GGA-PBEsol predicts that AlB2-type magnesium diboride [#191] has a density of states within about 0.4 eV of the Fermi energy of 0.226 states/eV per atom, a Voigt–Reuss–Hill shear modulus of 124.4 GPa, a Young's modulus (Voigt–Reuss–Hill average) of 293.1 GPa, a C11 of 434.6 GPa, a C12 of 65.65 GPa and a C13 of 32.45 GPa. In the lab, it shows a shear modulus of 115.6 GPa (polycrystal, 295 K, resonant ultrasound spectroscopy) and a Young's modulus of 273.5 GPa (ceramic, resonant ultrasound spectroscopy).
DFT-LDA predicts that Mo3Ti [#223] has a theoretical VBM–CBM gap of 0.00 eV.
GGA-PBEsol predicts that antifluorite lithium telluride (pressurized to 1.5 GPa) has a Voigt–Reuss–Hill shear modulus of 19.87 GPa, a Young's modulus (Voigt–Reuss–Hill average) of 49.64 GPa, a C11 of 54.24 GPa, a C12 of 22.33 GPa and a C44 of 23.01 GPa.
r²SCAN gives AlBPSb [#156] (+2.4% [0001] uniaxial strain) an E(ε) − E(0) of 7.546 meV atom⁻¹ and a uniaxial stress (tension positive) of 5.090 GPa.
DFT-LDA gives fcc zirconium a density of states within about 0.2 eV of the Fermi energy of 1.363 states/eV per atom, a ⟨v_F⟩ of 5.341 10⁵ m/s, a directionally averaged bare plasma frequency of 7.132 eV and a direction-averaged ρλ of 5.547 10⁻¹⁶ Ω m².
GGA-PBEsol gives AgGaTe2 (silver gallium telluride) [#122] a Voigt–Reuss–Hill shear modulus of 18.12 GPa, a Young's modulus (Voigt–Reuss–Hill average) of 48.41 GPa, a C11 of 65.69 GPa, a C12 of 41.67 GPa and a C13 of 41.48 GPa.
PET-OMAD-S (machine-learned potential) predicts that NaN3 [R-3m] has a C11 of 31.14 GPa, a C12 of 11.52 GPa, a C13 of 20.41 GPa, a C33 of 88.27 GPa and a C44 of -4.35 GPa.
mBJ gives RbLaO2 [#166] (pressurized to 5 GPa) a theoretical direct gap E_g,dir of 4.907 eV.
PET-MAD-S 1.6 (machine-learned potential) predicts that Pb2SnSe2Te [#139] has a C44 of 1.95 GPa, a Voigt-Reuss-Hill Poisson ratio ν_VRH of 0.361, a longitudinal wave velocity of the polycrystalline aggregate of 2.880 km/s, a transverse elastic wave velocity in the polycrystal of 1.343 km/s and an elastic Debye temperature θ_D of 143.9 K.
GGA-PBEsol predicts that fluorite CdF2 [Fm-3m] (+1.6% biaxial strain in the (001) plane) has an E(ε) − E(0) of 3.408 meV atom⁻¹ and an avg. in-plane stress (+ = tension) of 3.104 GPa.
DFT-LDA predicts that L12 Zr3Al (pressurized to 8 GPa) has an average volume per atom of 18.5 Å³/atom. Experimentally, Zr3Al (Pm-3m) at ambient pressure has a volume of 21.18 Å³/atom (diffraction).
r²SCAN predicts that Pb2SSe [#156] has a length of lattice vector a of 4.189 angstrom, a cell parameter along the c axis of 7.669 angstrom, a mass density of 7.486 g/cm3 and a nearest-neighbor distance averaged over all atoms of 2.898 angstrom.
GGA-PBEsol predicts that L12 TaRh3 has an average volume per atom of 14.2 Å³/atom. Experiment gives it a volume of 14.38 Å³/atom (diffraction).
GW (G0W0 from PBE) gives BeHgZnTe3 [#156] a theoretical direct gap E_g,dir of 1.205 eV.
GGA-PBEsol gives C15 yttrium dialuminide a density of states within about 0.2 eV of the Fermi energy of 0.599 states/eV per atom, a Voigt–Reuss–Hill shear modulus of 63.66 GPa, a Young's modulus (Voigt–Reuss–Hill average) of 152.6 GPa, a C11 of 182.3 GPa, a C12 of 35.40 GPa and a C44 of 57.86 GPa. Measurements on it find a C11 of 171 GPa.
GGA-PBE gives L10 AuCu [P4/mmm] an average volume per atom of 15.1 Å³/atom. When AuCu (P4/mmm) is measured, the volume is 14.39 Å³/atom (diffraction).
GGA-PBEsol predicts that rock-salt barium sulfide [#225] has a Voigt–Reuss–Hill shear modulus of 25.96 GPa, a Young's modulus (Voigt–Reuss–Hill average) of 65.66 GPa, a C11 of 104.4 GPa, a C12 of 17.56 GPa, a C44 of 18.15 GPa and a Γ-point frequency of the computational cell's topmost phonon branch of 173.2 cm⁻¹.
r²SCAN gives 1T-lithium titanium disulfide (remark: doubtful) a ρ_ab (phonon-limited, 300 K) of 95.87 uOhm cm, a c-axis ρ_e-ph at 300 K of 527.7 uOhm cm, an e-ph coupling constant of 1.018 and an electron mean free path λ (300 K) of 1.227 nm.
PET-OMat-S (machine-learned potential) gives NbZr2TiN4 [P4/mmm] an average volume per atom of 11.3 Å³/atom.
GGA-PBE predicts that body-centered cubic potassium has a compression modulus of 4 GPa. Experimentally, it has a bulk modulus of 3.1 GPa (293 K).
GGA-PBE gives gamma-molybdenum monocarbide a density of states within about 0.2 eV of the Fermi energy of 0.218 states/eV per atom and a ⟨v_F⟩ of 5.476 10⁵ m/s.
GGA-PBEsol gives Cd2ZnS3 [I-4m2] (remark: without LO-TO splitting) a top zone-centre optical mode of 304 cm⁻¹.
GGA-PBEsol gives TiB2 (titanium diboride) [#191] (fixed ZrB2 cell) a wavenumber of the lowest-lying optical phonon at the Brillouin zone centre (negative if imaginary) of 332.6 cm⁻¹.
vdW-DF-cx gives NiAs-type SnCu [#194] (pressurized to 2 GPa) an average volume per atom of 18.5 Å³/atom. In the lab, SnCu (P63/mmc) at ambient pressure shows a volume of 19.33 Å³/atom (diffraction).